{"compound": "KNbO3", "space_group": "Amm2", "method": "HSE06", "cell volume per atom [A^3/atom]": 13.0, "experiment": "volume = 12.94 Å³/atom (diffraction)"}
{"compound": "NaAgTeI₆", "space_group": "R3", "method": "rVV10", "cell volume per atom [A^3/atom]": 37.1}